First-principles data

Task: estimate the PET-OMat-S (machine-learned potential) result for Ir₂Pd₃PtFe₂ in Pmmm.
Answer: lowest optical phonon at the zone centre (negative if imaginary) 77.67 cm⁻¹

Task: estimate the DFT (PBEsol) result for Tl₃SeO₄F in I4/mcm.
Answer: hole mass (harmonic mean over directions) 0.848 m_e

Task: estimate the r2SCAN+rVV10 result for Al₅Ir₂NiCo₂ in P1̄.
Answer: density of states within about 0.4 eV of the Fermi level 0.398 states/eV per atom

Task: estimate the DFT (r2SCAN) result for Bi₂PtPdO₈ in P2/m ((100) in-plane biaxial strain of +1%, no out-of-plane cell relaxation).
Answer: density of states within about 0.4 eV of the Fermi level 0.353 states/eV per atom

Task: estimate the rev-vdW-DF2 result for trigonal Ge₂Bi₂Te₅ ((0001) in-plane biaxial strain of -2.4%, no out-of-plane cell relaxation).
Answer: calculated smallest direct gap 0.494 eV

Task: estimate the LAK result for PtIrBaO₆ in P312.
Answer: net magnetic moment 0.33 μB per atom

Task: estimate the rVV10 result for NbPtSe2Te2 in P-3m1.
Answer: volume 25.1 Å³ per atom

When SrO (phase not stated) is measured, the band gap is 5.7 eV (indirect, approximate).
Q: What does DFT (r2SCAN) give for zinc-blende SrO (remark: doubtful: two programs disagree under PBEsol)?
A: The calculated band gap is 2.88 eV.

Task: estimate the PET-OMAD-S (machine-learned potential) result for AlNaGeSe₄ in I4̄.
Answer: shear modulus (Hill average) 12.03 GPa, Young's modulus (Hill average) 30.24 GPa, elastic constant C11 44.11 GPa, elastic constant C12 9.18 GPa, elastic constant C13 15.15 GPa and elastic constant C33 23.97 GPa

Q: What does rev-vdW-DF2 give for Sn3TeS3Se2 in P3m1?
A: The formation energy is -0.35 eV per atom.

Q: What does PBEsol+DMFT give for In₄Rh₂IrBa in R3̄m (+4.5% (112̄0) biaxial strain)?
A: The largest lasting moment of a d shell in the paramagnet is 0.065 μB, the largest instantaneous moment of a d shell is 1.144 μB and the mass enhancement of the quasiparticles is 1.061.

Task: estimate the SevenNet-l3i5 (machine-learned potential) result for WSb₂ in I4/mcm.
Answer: volume 21.4 Å³ per atom

In experiments on LaSb (NaCl type, Fm-3m), the band gap is 0 eV (a metal, no gap).
Task: estimate the BLYP result for LaSb in P6₃/mmc.
Answer: calculated band gap 0.00 eV

Q: What does r2SCAN+D3(BJ) give for C5H3I2N in Fmm2?
A: The bulk modulus is 10 GPa.

Task: estimate the HSE03 result for AlPb₂Mn₅ in I4/mmm (remark: doubtful: it relaxed to a cell whose proportions differ from the given one's by over 8%).
Answer: net magnetic moment 2.67 μB per atom

Q: What does DD-r2SCANH give for Cs2AgRhF6 in Fm-3m?
A: The calculated smallest direct gap is 5.797 eV and the median energy of the optical transitions is 15.74 eV.

Task: estimate the SevenNet-0+D3(BJ) (machine-learned potential) result for Sr₂SeI₂ in R3̄m.
Answer: shear modulus (Hill average) 7.31 GPa, Young's modulus (Hill average) 19.16 GPa, elastic constant C11 33.10 GPa, elastic constant C12 12.20 GPa, elastic constant C13 10.61 GPa and elastic constant C33 22.05 GPa

Task: estimate the DFT (PBEsol) result for Zr3TaGe2 in P-3m1.
Answer: formation energy -0.53 eV per atom

Q: What does PET-OMAD-S (machine-learned potential) give for Ba₄N₂HCl in R3̄m?
A: The elastic constant C44 is 22.93 GPa, the Poisson's ratio (Hill average) is 0.253, the longitudinal speed of sound in a polycrystal is 3.477 km/s, the transverse speed of sound in a polycrystal is 2.000 km/s and the elastic Debye temperature is 226.0 K.

Task: estimate the DFT (r2SCAN) result for Ni₂IrCoSi₄ in Pmm2.
Answer: net magnetic moment 0.05 μB per atom

Task: estimate the DFT (r2SCAN) result for MoSrS₃ in Pm3̄m.
Answer: calculated band gap 0.00 eV

Task: estimate the hybrid DFT (HSE06) result for AlIn₅P₂As₄ in P4mm (uniaxial [110] strain of -2%).
Answer: density of states within about 0.4 eV of the Fermi level 0.342 states/eV per atom

Measurements on InCuTe2 (I-42d) find a bulk modulus of 36 GPa.
Task: estimate the DFT (r2SCAN) result for InCuTe₂ in R3m.
Answer: bulk modulus 47 GPa

Task: estimate the hybrid DFT (HSE06) result for Ag₂MgSiTe₄ in I4̄2m.
Answer: volume 31.3 Å³ per atom

Task: estimate the GW (G₀W₀@PBEsol) result for Mo₂V in I4/mmm.
Answer: density of states within about 0.2 eV of the Fermi level 0.426 states/eV per atom and mean Fermi velocity 7.117 10⁵ m/s

Q: What does SevenNet-l3i5 (machine-learned potential) give for CoVGe₂ in P4/nmm (-1% (001) biaxial strain)?
A: The volume is 13.9 Å³ per atom.

Task: estimate the LAK result for Sn2Se3Te in P3m1.
Answer: density of states within about 0.2 eV of the Fermi level 0.477 states/eV per atom

Q: What does DFT (PBEsol) give for Rb2PbSe2O8 in R-3m?
A: The lowest optical phonon at the zone centre (negative if imaginary) is -36.63 cm⁻¹, the mean electronic relative permittivity is 3.331, the long-wavelength refractive index (mean over directions) is 1.825 and the birefringence (extraordinary less ordinary index) is -0.110.

Q: What does PET-MAD-S 1.6 (machine-learned potential) give for InAlB2P4 in P3m1?
A: The elastic constant C44 is 41.79 GPa, the Poisson's ratio (Hill average) is 0.265, the Vickers hardness (empirical estimate) is 8.192 GPa, the longitudinal speed of sound in a polycrystal is 6.939 km/s, the transverse speed of sound in a polycrystal is 3.925 km/s and the elastic Debye temperature is 506.1 K.

Task: estimate the r2SCAN+SOC result for HfRhP in Pnma (+3% biaxial strain in the (001) plane, other dimensions held) (remark: doubtful).
Answer: density of states within about 0.4 eV of the Fermi level 0.211 states/eV per atom

Q: What does DFT (PBEsol) give for ordered Sn₀.₅Ge₀.₅O₂ in I4̄?
A: The elastic constant C33 is 23.21 GPa, the elastic constant C44 is 8.67 GPa, the longitudinal speed of sound in a polycrystal is 2.865 km/s, the transverse speed of sound in a polycrystal is 1.554 km/s and the elastic Debye temperature is 194.6 K.

Q: What does r2SCAN+D3(BJ) give for C₈H₁₀BrNO in P1̄ (remark: doubtful)?
A: The hole mass (harmonic mean over directions) is 5.775 m_e.